Calculated properties

Crystal  Space group  Case  Theory  Remark  Result  observed
Zn2CdS2Te  P3m1, No. 156  -  DFT-PBEsol  -  calculated band-gap energy 0.2 eV  -
Zn2SnCdTe4 (100) surface  I-4, No. 82  16.3 Å film  DFT-HSE06  -  nearest-neighbor distance averaged over all atoms 2.690 angstrom; film thickness (nucleus to nucleus) 16.02 angstrom; closest atom–atom distance 2.519 angstrom  -
SnGaCu (10-11) surface  R-3m, No. 166  11.0 Å film  DFT-r2SCAN  -  density of states within about 0.2 eV of the Fermi energy 0.313 states/eV per atom  -
chromium phosphorus tetrasulfide  C2/m, No. 12  antimony on the phosphorus site (SbP), 1 in 6  vdW-DF-C09  -  calculated largest gap near E_F 0.464 eV; calculated electronic gap between occupied and empty levels 0.464 eV  undoped CrPS4 (C2/m): optical gap = 1.4 eV (optical absorption edge)
GaAlCl4  P21/c  S substituting for Cl (site 2 of 4), 1 in 16  r2SCAN+rVV10  -  length of lattice vector a 7.110 angstrom; lattice parameter b 9.405 angstrom; unit-cell parameter c 11.55 angstrom; d_avg (doped site to nearest atom) 2.227 angstrom; per-atom volume change ΔV/V_0 -0.447 %  -
Mo3W2S6Se4  Cm, No. 8  -  GLLB-SC  -  calculated min. direct gap 1.843 eV  -
ZnCd5S2Se4  Cm, No. 8  antimony on the selenium site (SbSe) (site 3 of 4), 1 in 12  DFT-r2SCAN  -  substitutional energy 2.6 eV  -
SnAu  Pm-3m  (110) surface, 12.3 Å film  DFT-HSE06  doubtful: it includes the strain energy of another functional's geometry  surface formation energy 0.4 J m-2  -
Sn7In2 (10-10) surface  P-31m, No. 162  9.9 Å film  DFT-PBEsol  -  nearest-neighbor distance averaged over all atoms 3.082 angstrom; film thickness (nucleus to nucleus) 7.909 angstrom; closest atom–atom distance 3.030 angstrom  -
Ca6SiGeO2  Fm-3m, No. 225  -  DFT-r2SCAN  doubtful: the gap is so narrow that the bands may be inverted  hole effective mass (harmonic mean over directions) 0.062 m₀  -
Y4Se3STe2  C2  -  DFT-HSE06  -  bulk modulus B_0 44 GPa  -
TlHg2La  Fm-3m, No. 225  neutral thallium-on-lanthanum antisite defect (TlLa), 32-atom cell, from the pure elements  DFT (LDA)  doubtful: it includes the strain energy of another functional's geometry  E_f 1.8 eV  -
GaSe  C2/m  sheet, 2 layers  HSE06+D3(BJ)  -  calculated band-gap energy 2.6 eV  GaSe (monolayer, P-6m2): band gap = 3.5 eV (monolayer, film, scanning tunnelling spectroscopy)
FeGdSi  P4/nmm, No. 129  neutral silicon vacancy (VSi), 24-atom cell, from the pure elements  MACE-MPA-0 (machine-learned potential)  -  E_f 3.7 eV  -
InNi5P  P4/mmm, No. 123  antimony on the phosphorus site (SbP), 1 in 4  DFT-r2SCAN  -  length of lattice vector a 3.710 angstrom; unit-cell parameter c 6.414 angstrom; ⟨d⟩ from the doped site to its 8 NNs 2.425 angstrom; per-atom volume change ΔV/V_0 3.962 %  -
Zn2WTi5  I4/mmm, No. 139  -  DFT-PBEsol  without LO-TO splitting  highest-frequency Γ mode without LO–TO splitting 262 cm⁻¹  -
Mn4VTi3  P4/mmm, No. 123  neutral manganese-on-vanadium antisite defect (Mn_V), 32-atom cell  DFT-r2SCAN  -  average nearest-neighbor outward relaxation at the defect site -0.027 angstrom; maximum atomic displacement in the host lattice 0.027 angstrom  -
Al4AgCu3Co2  Amm2, No. 38  -  DFT-PBEsol  -  density of states within about 0.4 eV of the Fermi energy 0.781 states/eV per atom; spin polarization near the Fermi level -53.84 %; largest atomic spin magnetic moment 1.572 Bohr magnetons; mixing energy relative to CoCu2Al2 and CoAg2Al2 in the I4/mmm structure 13.90 meV atom⁻¹  -
yttrium monoaluminate (010) surface  Pmc21, No. 26  11.3 Å film  HSEsol  -  electron affinity (EA) 1.9 eV  -
FrTe  Pbam, No. 55  selenium on the tellurium site (SeTe), 1 in 16  sX-LDA  -  calculated largest gap near E_F 1.347 eV; calculated electronic gap between occupied and empty levels 1.347 eV  -
Al4NiY2Si2  I4/mmm, No. 139  -  DFT-HSE06  -  calculated band-gap energy 0.0 eV  -
Hf2GeSiO8  C2, No. 5  neutral oxygen vacancy (VO) (next to 1 Si), 24-atom cell  HSE06@PBE  -  calculated largest gap near E_F 3.677 eV; calculated electronic gap between occupied and empty levels 3.677 eV  -
Si3Ge2C3  C2, No. 5  -  PET-OMAD-S+D3(BJ) (machine-learned potential)  -  transverse elastic wave velocity in the polycrystal 5.134 km s⁻¹; Debye temperature from elastic constants 720.6 K  -
Al2In3As4Sb  Imm2, No. 44  -  PET-OMAD-S (machine-learned potential)  without LO-TO splitting  highest-frequency Γ mode without LO–TO splitting 341 cm⁻¹  -
Zn3SiGe2P6  C2, No. 5  -  DFT-r2SCAN  -  electron effective mass 0.19 m₀  -
Y4CS3  I4/mmm, No. 139  phosphorus on the sulfur site (PS) (site 1 of 2), 1 in 12  DFT-r2SCAN  -  density of states within about 0.4 eV of the Fermi energy 0.271 states/eV per atom  -
SnGeIn4Se8  R3m, No. 160  -  DFT-HSE06  -  density of states within about 0.4 eV of the Fermi energy 0.177 states/eV per atom  -
AgPt5Mg6  -  slab cut parallel to the (001) plane, about 14 Å thick ({101} on the underlying tetragonal axes)  MS0  -  calculated band-gap energy 0.0 eV  -
VNi3  P63/mmc  -  DFT-HSE06  -  bulk modulus B_0 238 GPa  -
MoTa7  P-1, No. 2  hafnium on the tantalum site (HfTa) (next to 4 Mo and 4 Ta), 1 in 28  DFT-r2SCAN  -  density of states within about 0.4 eV of the Fermi energy 1.149 states/eV per atom  -
Ag3Pt5  C2/m, No. 12  -  r2SCAN+SOC  -  density of states within about 0.4 eV of the Fermi energy 0.811 states/eV per atom  -
Sn2SSe3  P-1, No. 2  free-standing 2D crystal, 1 layer  HSE06+D3  -  electron affinity (EA) 5.0 eV  -